Relaxed structures from a DFT study of Si on Hf's site in HfO2 (Pca21)

They can include metastable forms and reference structures, such as a clean host or a free molecule. Learned potentials proposed many of the starting structures, and made any amorphous part.

A periodic cell (Hf31O64Si), relaxed in r2SCAN with forces of up to 0.18 eV/Å left:
96
Lattice="10.4923 0 0 5.2462 -10.0601 0 5.2462 0 -10.1175" pbc="T T T"
Hf 18.526 -6.276 -10.052
Hf 13.26 -6.226 -10.076
Hf 10.659 -3.867 -10.114
Si 10.787 -8.573 -9.677
O 11.863 -10.029 -8.964
O 19.96 -9.659 -9.042
O 14.54 -9.877 -8.863
O 11.961 -0.145 -8.883
O 11.902 -5.194 -8.818
O 17.15 -5.216 -8.831
O 9.277 -4.79 -8.821
O 14.516 -4.829 -8.837
O 16.435 -7.861 -8.319
O 13.808 -7.18 -8.267
O 5.964 -2.801 -8.343
O 11.215 -2.825 -8.348
O 8.536 -2.119 -8.283
O 13.835 -2.075 -8.312
O 11.172 -7.816 -8.216
O 8.547 -7.126 -8.202
Hf 5.095 -1.103 -7.671
Hf 13 -8.879 -7.561
Hf 18.183 -8.844 -7.593
Hf 15.567 -6.184 -7.558
Hf 7.681 -3.827 -7.577
Hf 12.955 -3.808 -7.574
Hf 10.33 -1.169 -7.599
Hf 10.289 -6.097 -7.508
O 9.098 -9.849 -6.407
O 6.479 -0.18 -6.385
O 11.71 -0.172 -6.363
O 14.347 -9.866 -6.342
O 6.432 -5.198 -6.301
O 11.693 -5.174 -6.291
O 9.049 -4.824 -6.286
O 14.302 -4.828 -6.299
O 7.158 -7.884 -5.78
O 12.422 -7.89 -5.755
O 15.036 -7.199 -5.761
O 7.149 -2.858 -5.774
O 12.4 -2.83 -5.792
O 4.552 -2.151 -5.827
O 9.801 -2.177 -5.812
O 9.79 -7.181 -5.722
Hf 10.668 -8.888 -5.066
Hf 15.912 -8.906 -5.062
Hf 8.059 -1.192 -5.069
Hf 13.306 -1.16 -5.094
Hf 8.028 -6.222 -5.011
Hf 13.295 -6.204 -5.018
Hf 5.397 -3.832 -5.043
Hf 10.663 -3.83 -4.995
O 11.906 -0.181 -3.855
O 9.269 -9.889 -3.826
O 14.53 -9.891 -3.846
O 6.65 -5.244 -3.76
O 11.926 -5.229 -3.77
O 9.294 -4.891 -3.772
O 14.558 -4.881 -3.759
O 6.652 -0.217 -3.829
O 11.169 -7.912 -3.254
O 8.597 -2.254 -3.331
O 3.331 -2.22 -3.302
O 5.935 -7.927 -3.216
O 8.517 -7.237 -3.18
O 13.832 -7.228 -3.198
O 5.952 -2.874 -3.24
O 11.213 -2.885 -3.214
Hf 5.051 -1.19 -2.55
Hf 7.621 -8.971 -2.478
Hf 12.933 -8.931 -2.545
Hf 5.09 -6.255 -2.497
Hf 10.292 -6.247 -2.505
Hf 7.707 -3.874 -2.525
Hf 12.952 -3.887 -2.489
Hf 10.315 -1.164 -2.498
O 1.32 -0.388 -1.364
O 8.925 -0.006 -1.426
O 9.078 -9.88 -1.267
O 6.385 -0.204 -1.279
O 6.444 -5.28 -1.223
O 11.671 -5.267 -1.248
O 3.834 -5.001 -1.227
O 9.046 -4.878 -1.242
O 4.492 -2.224 -0.761
O 12.395 -7.906 -0.727
O 9.704 -7.246 -0.701
O 1.953 -2.945 -0.677
O 7.148 -2.864 -0.743
O 9.78 -2.228 -0.728
O 6.993 -8.024 -0.495
O 4.601 -7.427 -0.455
Hf 8.04 -1.175 -0.051
Hf 10.655 -8.908 -0.01
Hf 10.668 -3.883 -0.004
Hf 2.751 -1.166 -0.031

A periodic cell (Hf31O64Si, charge +2), relaxed in r2SCAN with forces of up to 0.19 eV/Å left:
96
Lattice="10.4923 0 0 5.2462 -10.0601 0 5.2462 0 -10.1175" pbc="T T T"
Hf 13.303 -6.099 -10.059
Hf 10.637 -3.888 -10.09
Hf 15.875 -3.808 -10.113
Hf 18.356 -6.14 -9.998
O 19.907 -9.894 -9.013
O 6.555 -0.07 -9.03
O 14.545 -9.868 -8.895
O 9.207 -4.789 -8.85
O 11.944 -0.133 -8.86
O 11.865 -5.211 -8.826
O 17.084 -5.157 -8.807
O 14.495 -4.801 -8.842
O 16.465 -7.807 -8.377
O 8.618 -7.204 -8.379
O 13.824 -7.168 -8.297
O 5.947 -2.805 -8.324
O 11.17 -2.833 -8.332
O 8.536 -2.1 -8.288
O 13.79 -2.131 -8.306
O 11.215 -7.87 -7.855
Hf 12.906 -8.83 -7.588
Hf 18.185 -8.829 -7.591
Hf 12.911 -3.825 -7.556
Hf 5.072 -1.161 -7.579
Hf 10.32 -1.143 -7.572
Hf 10.306 -6.194 -7.532
Hf 15.539 -6.173 -7.545
Hf 7.691 -3.806 -7.549
O 9.08 -9.846 -6.404
O 6.488 -0.207 -6.377
O 14.339 -9.842 -6.344
O 6.442 -5.178 -6.311
O 11.7 -5.209 -6.284
O 9.058 -4.818 -6.304
O 14.303 -4.816 -6.307
O 11.703 -0.157 -6.337
O 7.148 -7.855 -5.836
O 15.047 -7.162 -5.755
O 7.143 -2.831 -5.765
O 12.377 -2.83 -5.787
O 9.778 -2.158 -5.77
O 4.523 -2.143 -5.794
O 9.766 -7.151 -5.687
O 12.502 -7.949 -5.608
Hf 10.687 -8.857 -5.104
Hf 15.889 -8.876 -5.076
Hf 5.402 -3.817 -5.063
Hf 13.279 -1.155 -5.092
Hf 8.028 -1.133 -5.087
Hf 8.028 -6.188 -5.048
Hf 13.282 -6.196 -5.018
Hf 10.65 -3.856 -5.041
O 9.258 -9.851 -3.846
O 14.508 -9.868 -3.809
O 6.64 -5.204 -3.79
O 11.914 -5.226 -3.751
O 9.267 -4.838 -3.774
O 14.538 -4.821 -3.776
O 6.627 -0.194 -3.818
O 11.885 -0.206 -3.81
O 5.99 -7.88 -3.296
O 3.313 -2.18 -3.274
O 8.562 -2.167 -3.25
O 11.196 -7.891 -3.219
O 8.546 -7.203 -3.229
O 13.893 -7.208 -3.181
O 5.942 -2.857 -3.241
O 11.213 -2.888 -3.228
Hf 7.7 -8.918 -2.604
Hf 12.932 -8.869 -2.553
Hf 5.145 -6.167 -2.636
Hf 5.056 -1.166 -2.568
Hf 10.295 -1.207 -2.612
Hf 10.291 -6.207 -2.524
Hf 12.951 -3.872 -2.498
Hf 7.686 -3.839 -2.526
O 9.038 -9.895 -1.301
O 1.142 -0.226 -1.269
O 6.461 -0.19 -1.275
O 14.42 -9.836 -1.242
O 6.437 -5.269 -1.247
O 11.638 -5.213 -1.223
O 3.841 -5.147 -1.232
O 9.062 -4.812 -1.247
O 4.506 -2.242 -0.774
O 7.097 -7.873 -0.69
O 12.485 -7.865 -0.732
O 9.68 -7.239 -0.728
O 1.937 -2.896 -0.699
O 7.15 -2.889 -0.707
O 9.778 -2.132 -0.732
O 5.608 -7.913 -0.516
Si 5.329 -9.571 -0.102
Hf 10.669 -8.878 -0.005
Hf 2.829 -1.196 -0.001
Hf 7.988 -1.201 -0.005
